Computed values

DFT-r2SCAN run on talc-1A (Mg₃Si₄O₁₀(OH)₂) finished: mean atomic volume = 10.9 Å^3/atom [lab value: volume 10.12 Å³/atom (diffraction)]
DFT-r2SCAN run on NbRe₅N₃ (space group P6₃mc), neutral nitrogen vacancy (V_{N}) finished: vacancy-induced change in total magnetic moment = 0.00 μ_B
r2SCAN+U+rVV10 run on Ni₂VRe₂AsO₁₄ (space group P3̄1c) finished: largest site-resolved magnetic moment = 1.70 μ_B, saturation magnetisation μ_0M_s = 0.00 T, ferromagnetic stabilization energy relative to the lowest competing magnetic order = -1 meV per magnetic atom
DFT-r2SCAN run on ordered Mg₀.₂Zn₀.₈S (space group Imm2) finished: crystallographic density Dx = 3.82 g/cm³, energy above the convex hull of competing phases = 34 meV per atom, cohesive energy of the solid = 3.32 eV per atom
DFT-r2SCAN run on ThNi5 (space group P6/mmm), (11-22) surface finished: surface energy = 2.25 J/m2
a hydrogen-like model (on r2SCAN+rVV10's band mass) run on ZnIn₃Al₃SnN₈ (space group P1), nitrogen vacancy (V_{N}) (remark: a hydrogen-like estimate) finished: DD-RSH-CAM donor transition level below the conduction band minimum = 0.02 eV
DFT-r2SCAN run on TcSi₂₃O₄₄(BO₃) (space group P1) finished: heat of formation = -2.87 eV per atom
DFT-HSE06 run on ordered Sn₀.₁₂₅Ge₀.₆₂₅Si₀.₂₅ (space group I4̄) finished: mean atomic volume = 23.4 Å^3/atom
r2SCAN+rVV10, for its lowest face run on Zr₃Si₃TeSe₂ (space group Cmm2) finished: surface energy = 0.26 J/m2, workfunction ϕ = 4.87 eV
DFT-PBEsol run on SbAs3O6 (space group P212121) finished: bulk modulus B0 = 20 GPa
DFT-r2SCAN run on CuGaAl(011̄2) surface (space group R3̄m) finished: surface energy = 1.21 J/m2
DFT-r2SCAN run on ThSiC₂(1 0 2) surface (space group I4̄2d) finished: surface energy = 1.43 J/m2
DFT-r2SCAN run on CdBe₃Te₄ (space group I4̄2m) finished: crystallographic density Dx = 5.31 g/cm³, energy above the convex hull of competing phases = 40 meV per atom, cohesive energy of the solid = 3.14 eV per atom
DFT-HSE06 run on LiCa₃FeO₆ (space group R3̄c) finished: computed lowest direct bandgap = 2.93 eV
r2SCAN+rVV10 run on LiAgMg₂Pd(PO₄)₂(SO₄) (space group C2/c) finished: heat of formation = -2.10 eV per atom
DFT-r2SCAN run on Ag₃SnGe₄P₆(1 0 3) surface (space group I4̄2m) (remark: perhaps lowered by a distortion) finished: surface energy = 0.87 J/m2
DFT-r2SCAN run on Hf₄Si₂As₆H (space group Cmm2), spin-unpolarized finished: mean atomic volume = 17.0 Å^3/atom
DFT-r2SCAN run on Ta7B2C6 (space group P-3m1), interstitial H finished: single-atom hydrogen binding energy in the host = -1.91 eV, relaxation volume of one H interstitial = 2.7 Å^3, change in the cell's net magnetic moment due to a single hydrogen interstitial = 0.00 μ_B
DFT-HSE06 run on B₆O (space group R3̄m) finished: computed lowest direct bandgap = 2.81 eV
r2SCAN+rVV10 run on HgNb₂S₄ (space group R3̄m) (remark: the magnetic order is undecided) finished: net spin moment = 0.17 μB/atom
a fit to the RPA's screening (on r2SCAN's bands) run on KAg₂SbS₄ (space group I4̄2m) finished: screening wavenumber = 1.23 Å⁻¹
DFT-r2SCAN run on Hf₂Mo₂SiO₁₂ (space group Pbcn) finished: crystallographic density Dx = 4.32 g/cm³, energy above the convex hull of competing phases = 29 meV per atom, cohesive energy of the solid = 6.53 eV per atom
DFT-r2SCAN run on NiCuAs₂ (space group P3̄m1) finished: shear elastic modulus = 40 GPa, Young's modulus = 108 GPa
DFT-r2SCAN run on SrIrZn (space group Cmcm) finished: heat of formation = -0.31 eV per atom